Simulation summary

We ran PBEsol on Ag3Cu3Sn2 (No. 25) (-3% biaxial strain in the (001) plane, other dimensions held) and found that its theoretical bandgap energy is 0.00 eV. We ran PBE on Sn2CGe (No. 31) (at 2 GPa) and found that its theoretical bandgap energy is 0.00 eV. We ran HSE06@PBE on Cd3SSe2 (No. 44) and found that its theoretical bandgap energy is 1.41 eV. We ran HSE06 on Ga7P5As2 (R3m) and found that its theoretical bandgap energy is 1.93 eV. When RuS2 (No. 194) is calculated with HSE06, the theoretical bandgap energy is 0.00 eV. Experiment gives RuS2 (Pa-3) a band gap of 1.38 eV. When HfZr3WC5 (R3m) (-3% uniaxial strain along [11-20]) is calculated with PBEsol, the theoretical bandgap energy is 0.00 eV. When ordered Ge0.375Si0.625 (No. 35) (-0.8% uniaxial strain along [010]) is calculated with GW (G0W0@PBEsol), the theoretical bandgap energy is 0.70 eV. When 3R-WSe2 is calculated with HSE06@PBE, the theoretical bandgap energy is 1.42 eV. When WSe2 (P63/mmc) is measured, the band gap is 1.2 eV (n-type). We ran PBE+D3(BJ) on tetragonal LaOBiS2 (+1.5% uniaxial strain along [110]) and found that its theoretical bandgap energy is 0.84 eV. Measurements on LaOBiS2 (P4/nmm) find an optical gap of 1.0 eV (from a Tauc plot that assumes a direct transition, at an unstated temperature, by diffuse reflectance, on a powder). We ran HSE03 on a sheet of CuAlI4 (-0.5% biaxial strain in its plane) and found that its theoretical bandgap energy is 1.36 eV. When In2AlGaO6 (No. 146) is calculated with HSE06@PBE, the theoretical bandgap energy is 3.76 eV. When RbCl (Fm-3m) (on the lattice of KCl) is calculated with HSE06@PBE, the theoretical bandgap energy is 6.82 eV. In the lab, unstrained RbCl (NaCl structure, Fm-3m) shows a band gap of 8.35 eV. We ran PBE on SnSi3O8 (P-4) and found that its theoretical bandgap energy is 3.80 eV. We ran PBEsol on In2GeSiO7 (No. 8) and found that its theoretical bandgap energy is 2.52 eV. We ran LDA on CaRu2PAs (I4mm) and found that its theoretical bandgap energy is 0.00 eV. When Y4MgZnSe8 (No. 216) is calculated with WC, the theoretical bandgap energy is 0.61 eV. When WO3 (No. 129) (+1% uniaxial strain along [110]) is calculated with GW (G0W0@PBE), the theoretical bandgap energy is 1.12 eV. As measured, WO3 (P21/c) has a band gap of 2.8 eV (n-type). We ran HSE06 on Ba2LiScO4 (No. 123) and found that its theoretical bandgap energy is 3.11 eV. We ran r2SCAN on Mo3C2 (Pnma) (on the lattice of Cr3C2) and found that its theoretical bandgap energy is 0.00 eV. As measured, unstrained Mo3C2 (phase not stated) has a band gap of 0 eV (metallic, no gap). We ran SCAN on NaCuAs (No. 194) and found that its theoretical bandgap energy is 0.00 eV. We ran rVV10+U on NaLaTi2O6 (No. 123) (+1.2% uniaxial strain along [010]) and found that its theoretical bandgap energy is 2.54 eV. We ran PBE on a sheet of FeI2 (+1% biaxial strain in its plane) (remark: not the ground state) and found that its theoretical bandgap energy is 0.00 eV. When ordered MoS0.75Te1.25 (No. 8) is calculated with optB88-vdW, the theoretical bandgap energy is 0.51 eV. When Sn2SbNbO6 (No. 25) is calculated with PBE, the theoretical bandgap energy is 0.92 eV. We ran revPBE on CoPtAgAl (No. 216) and found that its theoretical bandgap energy is 0.00 eV. We ran r2SCAN+rVV10 on Ru3Pt (No. 221) and found that its theoretical bandgap energy is 0.00 eV. We ran PBE0@PBE on a sheet of ordered Hf0.5Zr0.5S2 (+1% uniaxial strain in its plane, at right angles to a shortest lattice vector) and found that its theoretical bandgap energy is 2.87 eV. We ran rev-vdW-DF2 on WZrSe2Te2 (P3m1) (on the lattice of WMoSe2Te2) and found that its theoretical bandgap energy is 0.00 eV. We ran r2SCAN on InPb2NbO6 (No. 123) and found that its theoretical bandgap energy is 1.20 eV. When Pd3Ta (No. 139) (on the lattice of Pd3Cu) is calculated with AM05, the theoretical bandgap energy is 0.00 eV. We ran r2SCAN+rVV10 on ordered Sn0.3Si0.7 (No. 160) and found that its theoretical bandgap energy is 0.28 eV. When MgLu2Al (No. 225) is calculated with r2SCAN, the theoretical bandgap energy is 0.00 eV.